First-principles data

Zn3Cd2Mg2S7 in Cm, monoclinic was studied in GW (G₀W₀@r2SCAN), where its theoretical bandgap equals 3.43 eV. Sr2Ag2PSb in P-6m2 (at 0.5 GPa) was studied in DFT (PBEsol), where its theoretical bandgap equals 0.00 eV. Within hybrid DFT (HSE06), TlAuSc2 in P4/mmm, tetragonal is found to have a theoretical bandgap of 0.00 eV. Within r2SCANh, MnCaBaO4 in I4mm, tetragonal is found to have a theoretical bandgap of 1.81 eV. Within HSE06+D3, N in R-3c, rhombohedral (2 GPa) is found to have a theoretical bandgap of 8.96 eV. Experimentally, N2 (Pa-3) has an optical gap of 8.5 eV (film, 6 K, VUV absorption). BN in P-6m2 (+3% uniaxial strain along [1-100]) was studied in DFT (LDA), where its theoretical bandgap equals 4.03 eV. In experiments on unstrained BN (P-6m2), the optical gap is 6.04 eV (deep-UV cryogenic micro-photoluminescence of the exciton). Within HSE06+D3(BJ), NiS2 in R-3m, rhombohedral (remark: doubtful: it relaxed to a cell whose proportions differ from the given one's by over 8%) is found to have a theoretical bandgap of 0.48 eV. Experimentally, NiS2 (pyrite, Pa-3) has a band gap of 0.3 eV. SnS2 in Fd-3m, cubic (3 GPa) was studied in hybrid DFT (HSE06), where its theoretical bandgap equals 2.04 eV. Measurements on SnS2 (P-3m1) find a band gap of 2.1 eV (n-type).